Calculated properties

According to HSE06, tetragonal Hf-Ti-Mn-Au compound HfTiMnAu in P4mm has a formation energy of 0.00 eV/atom.

According to HSE06, hexagonal Nb3W3Ge2Si in P-62m has a formation energy of -0.40 eV/atom.

Measurements on unstrained MnN (θ, tetragonally distorted rocksalt, I4/mmm) find an ordered moment of 3.3 μB (for Mn, 298 K, neutron powder diffraction). According to optPBE-vdW, θ-manganese mononitride (+1.6% biaxial strain parallel to (001)) has a density of states within about 0.4 eV of the Fermi level of 0.469 states/eV per atom, a largest spin moment on one atom of 3.147 μB, an energy relative to the unstrained cell of 6.400 meV/atom and a mean in-plane stress, positive in tension of 6.462 GPa.

At the PBEsol level, monoclinic Rb2CuAgZn2Se4 in C2/m (-0.8% [100] uniaxial strain) shows an energy relative to the unstrained cell of 0.146 meV/atom and a uniaxial stress, positive in tension of -0.224 GPa.

At the PET-MAD-S 1.6 (machine-learned potential) level, monoclinic Fr2NbSeI3Cl2 in Cm shows a highest zone-centre vibration of the computed cell of 344.7 cm⁻¹ and an energy of mixing from Fr2NbSeCl5 and Fr2NbSeI5 in the I4mm structure of 17.20 meV/atom.

At the PBEsol+SOC level, rock-salt hafnium mononitride in Fm-3m (+2.4% [111] uniaxial strain) shows a density of states within about 0.2 eV of the Fermi level of 0.296 states/eV per atom, a mean Fermi velocity of 10.74 10⁵ m/s, an energy relative to the unstrained cell of 6.562 meV/atom and a uniaxial stress, positive in tension of 7.556 GPa.

According to HSE06, monoclinic strontium bismuth selenide (SrBiSe3) in C2/m has a formation energy of -1.01 eV/atom.

According to SG4, monoclinic MgBe2SeS2 in Cc has a lowest optical phonon at the zone centre (negative if imaginary) of 84.56 cm⁻¹.

According to PBEsol, Na2PtSe2 in Cmc21 (+2.4% uniaxial strain along [010], other dimensions held) has an energy relative to the unstrained cell of 1.762 meV/atom and a uniaxial stress, positive in tension of 1.019 GPa.

At the PET-OMat-S (machine-learned potential) level, orthorhombic ordered Ga0.8Al0.2P in Imm2 shows a lowest optical phonon at the zone centre (negative if imaginary) of 81.24 cm⁻¹, a mean lattice thermal conductivity at 300 K of 42.47 W/(m K) and a mean lattice thermal conductivity at 300 K with a single isotope of each element of 43.68 W/(m K).

At the HSE06 level, Lu2Cl3I3 in P-6 (on the lattice of La2Cl3I3) shows a calculated band gap of 4.03 eV.

At the HSE06 level, CrRu2Zn in Fm-3m (at 10 GPa) shows a volume of 12.4 Å³/atom.

At the r²SCAN level, orthorhombic NiAl (nickel monoaluminide) in Amm2 shows a density of states within about 0.2 eV of the Fermi level of 0.596 states/eV per atom.

According to PET-MAD-S 1.6 (machine-learned potential), tetragonal CdZnSi2As4 in I-4 (remark: without LO-TO splitting) has a highest zone-center phonon of 385 cm-1.

When K3YV2O8 (P-3m1) is measured, the volume is 16.37 Å³/atom (293 K, diffraction). According to PBEsol, glaserite-type K3YV2O8 has a volume of 16.2 Å³/atom.

At the mBJ level, trigonal sodium copper selenide (NaCu3Se2) in P-3m1 shows an electron effective mass of 0.42 m_e.